Calculated properties

Within DFT (PBEsol), TiMoN (Imma) is found to have a d$_{max}$ from N to its first coordination shell of 2.128 Å.
V$_6$GaSi (Pm$\bar{3}$) (biaxially strained by +3% in the (001) plane) was studied in DFT (PBE), where its theoretical density equals 6.040 g/cm³, its avg. NN distance r$_{NN}$ equals 2.402 Å, its shortest Ga–X distance (X in the first shell) equals 2.652 Å, its d$_{max}$ from Ga to its first coordination shell equals 2.731 Å and its lattice strain perpendicular to the (001) planes equals -2.699 %.
cubic perovskite lead zirconate was studied in revTPSS, where its calculated electronic band gap equals 2.35 eV.
AgIn (P4/mmm) (+2% biaxial strain in the (110) plane) was studied in DFT (LDA), where its average volume per atom equals 19.5 Å³/atom.
Within DFT (PBEsol), HfIn (Pm$\bar{3}$m) is found to have a unit-cell parameter a of 3.480 Å, a theoretical density of 11.55 g/cm³ and an avg. NN distance r$_{NN}$ of 3.014 Å.
Within DFT (PBEsol), orthorhombic tridymite (silica) (C222$_1$) (+0.75% [100] uniaxial strain) is found to have a calculated electronic band gap of 5.57 eV. Experiment gives unstrained SiO2 (amorphous, fused silica) a band gap of 9.0 eV (298 K).
Within DFT (PBEsol), BaSrF$_4$ (P4/nmm) is found to have a heat of formation of -3.96 eV/atom.
GaAlSb$_2$ (P$\bar{4}$m2) was studied in PBE+D3, where its calculated electronic band gap equals 0.41 eV.
Within MACE-MPA-0 (machine-learned potential), CdGeN2 (P3m1) (+2% biaxial strain in the (10-10) plane) is found to have an average volume per atom of 14.3 Å³/atom.
Within DFT (PBE), wurtzite magnesium telluride (under 6 GPa) is found to have an average volume per atom of 30.2 Å³/atom. Measurements on MgTe (P63mc) at ambient pressure find a volume of 33.00 Å³/atom (diffraction).
Within DFT (PBE), SnGe9Si6 (P3m1) is found to have a unit-cell parameter a of 4.024 Å, a c of 26.45 Å, a theoretical density of 4.213 g/cm³, an avg. NN distance r$_{NN}$ of 2.450 Å, a shortest Ge–X distance (X in the first shell) of 2.405 Å and a d$_{max}$ from Ge to its first coordination shell of 2.570 Å.
NaAs (P4/mmm) was studied in DFT (PBEsol), where its softest optical mode frequency at q = 0 (negative if unstable) equals 140.7 cm⁻¹.